LDA predicts that Zn substituting for In in V4InC2Sb [P-6m2] (1 in 4) (remark: doubtful: it includes the strain energy of another functional's geometry) has a substitution energy of 0.2 eV.

r²SCAN predicts that Hg3STe2 [Cm] has a calculated gap between filled and empty levels of 0.000 eV.

TM gives the In_Sb defect (3-fold site) in potassium vanadium antimonide [P6/mmm] (1 in 15) (remark: doubtful: it includes the strain energy of another functional's geometry) a substitution energy of 0.6 eV.

vdW-DF2 predicts that TiMo2Ge6 [C222] has a density of states within about 0.4 eV of the Fermi level of 0.422 states/eV per atom.

HISS predicts that CdHgSe2 [Cm] has a calculated smallest direct gap of 0.949 eV.

r²SCAN predicts that La3Pt3InGaSn [Pm] has a mean distance from Sn to its 12 nearest neighbours of 3.213 Å and a mean distance from Ga to its 12 nearest neighbours of 3.145 Å.

rVV10 predicts that a 2D slab of MnSeF [P3m1] (4 layers) has a magnetic moment of 1.3 μB per atom.

rev-vdW-DF2 gives the Va_Ge^{0} defect in BaZn2GeSi [I4mm] (25-atom cell) a density of states within about 0.4 eV of the Fermi level of 0.268 states/eV per atom.

vdW-DF2 predicts that Sr4Ir2CoPt [Pm] has a density of states within about 0.4 eV of the Fermi level of 0.806 states/eV per atom, a spin polarisation near the Fermi level of -26.74 % and a largest spin moment on one atom of 1.220 μB.

r2SCAN-L gives Se substituting for S (site 1 of 4) in TaSn3S8 [P2/m] (1 in 16) (remark: doubtful: it includes the strain energy of another functional's geometry) a substitution energy of 0.2 eV.

r²SCAN gives the Mo_Ca defect in calcium orthostannate [Pbam] (1 in 8) a lattice constant a of 5.733 Å, a lattice constant b of 9.747 Å, a lattice constant c of 3.272 Å and a change in volume per atom of 0.305 %.

HSE06 predicts that NbW4AlN6 [P3m1] has a density of states within about 0.4 eV of the Fermi level of 0.495 states/eV per atom, a shear modulus (Hill average) of 62.64 GPa, a Young's modulus (Hill average) of 175.0 GPa, an elastic constant C11 of 320.5 GPa, an elastic constant C12 of 217.0 GPa and an elastic constant C13 of 257.0 GPa.

r2SCAN+D3(BJ) predicts that the Sb_Zn^{0} defect in Ca3Au2Zn2Sb4 [P-3m1] (44-atom cell, from the pure elements) has a formation energy of 1.6 eV.

HSE06 predicts that a Mg2AuAg(110) slab [Fm-3m] (9.2 Å film) has a density of states within about 0.2 eV of the Fermi level of 0.291 states/eV per atom.

PET-OMAD-S (machine-learned potential) predicts that Mg3SnSe4 [I-42m] has a volume of 29 Å³ per atom.

r²SCAN predicts that Mn2Co3Ge [P-3m1] has a density of states within about 0.4 eV of the Fermi level of 0.493 states/eV per atom, a spin polarisation near the Fermi level of 63.16 % and a largest spin moment on one atom of 3.167 μB.

HSE06 predicts that the (110) surface of MnRhNiGa [F-43m] (6.2 Å film) has a density of states within about 0.2 eV of the Fermi level of 0.306 states/eV per atom, a spin polarisation near the Fermi level of 18.97 % and a largest spin moment on one atom of 4.386 μB.

PBEsol gives the Hf_Ga^{0} defect in Hf3Co3Ga [Cmcm] (42-atom cell) a density of states within about 0.4 eV of the Fermi level of 0.831 states/eV per atom.

TM predicts that GaAl2B2P2N3 [Cm] has a calculated band gap of 0.0 eV.

r²SCAN predicts that a L12-ordered CoPt3(111) slab (6.6 Å film) has a mean distance to the nearest neighbour of 2.693 Å, a distance between the film's outermost nuclei of 4.427 Å and a shortest distance between two atoms of 2.681 Å.

HSE06 predicts that a VMo(001) slab [P4/nmm] (12.2 Å film) has a work function of 4.0 eV.

r2SCAN+rVV10 gives the Va_Zn^{0} defect (next to 2 Pd and 10 Zn) in PdZn7 [Fm-3m] (32-atom cell, Pd-rich) (remark: doubtful) a formation energy of 0.2 eV.

PBEsol gives Nb4Co3RuAl2 [C2] a volume of 15 Å³ per atom.

r2SCAN+SOC gives the (101) surface of Hf4CuP [P4/mcc] (4.0 Å film) a work function of 3.7 eV.

PET-OMat-S (machine-learned potential) predicts that Ti2Ag3 [I4/mmm] has a volume of 17 Å³ per atom.

LDA gives the (11-20) surface of VPdS2 [P-6m2] (6.1 Å film) a work function of 4.9 eV.

SCAN gives CdZnSi2As4 [I-4] (remark: doubtful: it includes the strain energy of another functional's geometry) a formation energy of -0.2 eV per atom.

PET-OMAD-S (machine-learned potential) predicts that Mg2Ga [P63/mmc] has a volume of 20 Å³ per atom. Measurements on Mg2Ga (P-62c) find a volume of 20.15 Å³/atom (diffraction).

PBEsol gives NbCrB2 [Pm] a volume of 10 Å³ per atom.

r2SCAN+SOC predicts that a Pd2Au2Bi(100) slab [P4/mbm] (10.8 Å film) has a calculated band gap of 0.0 eV.

LDA gives Cl substituting for Se in RbAg3Se2 [P-3m1] (1 in 12) (remark: doubtful: it includes the strain energy of another functional's geometry) a substitution energy of 0.5 eV.

vdW-DF3-opt2 predicts that the Hg_Ga defect in GaAl3As2Sb2 [P3m1] (1 in 4) (remark: doubtful: it includes the strain energy of another functional's geometry) has a substitution energy of 1.0 eV.